First-principles data

monoclinic Nb1 Se3 (P2_1/m)
functional: SCAN
energy of formation: -0.75 eV/atom

FeB-type YPt (Pnma)
functional: SCAN
energy of formation: -1.49 eV/atom
experimental value: formation enthalpy = -208 kJ/mol (powder, direct synthesis calorimetry at 1473 K)

monoclinic Al1 Be1 H1 O5 Si1 (P2_1/c)
functional: PET-OMat, Reuss's bound at 300 K, on a structure that the potential relaxed and DFT didn't
bulk modulus: 137 GPa
experimental value: bulk modulus = 159 GPa (euclase, single crystal, isothermal, pressure derivative assumed 4, static compression)

monoclinic Ni1 P1 S3 (C2/m)
functional: DFT-HSE06
calculated band gap: 3.05 eV
experimental value: band gap = 1.6 eV

KI (Fm-3m)
functional: AM05
remark: without LO-TO splitting
top optical phonon: 85 cm-1
experimental value: KI (Fm-3m): highest zone-centre phonon = 101 cm⁻¹ (film, far-infrared transmission)

B1 KF, with r2SCAN cell and atomic positions
functional: r²SCAN with independent particles and G0W0's gap
electronic permittivity: 1.83
experimental value: electronic permittivity = 1.85

yellow-phase CsSnI3
functional: vdW-DF-cx
lattice constant a: 10.361 Å
lattice constant b: 4.685 Å
lattice constant c: 17.616 Å
experimental value: a = 10.35, b = 4.763, c = 17.684 Å (300 K, diffraction, on the paper's own axes)

monoclinic Cl3 Y1 (C2/m)
functional: DFT-PBEsol
calculated band gap: 4.85 eV

alpha-B6O
functional: DFT-r2SCAN
bulk modulus: 235 GPa
experimental value: bulk modulus = 181 GPa

cubic NaClO3
functional: LAK
bulk modulus: 39 GPa
experimental value: bulk modulus = 24.6 GPa (isothermal)

wurtzite ZnO (P6_3mc)
functional: RPBE
lattice constant a: 3.318 Å
lattice constant c: 5.353 Å
experimental value: a = 3.249, c = 5.206 Å (298 K, diffraction)

Tl3AsS4 (Pnma)
functional: r²SCAN+D4
energy of formation: -0.40 eV/atom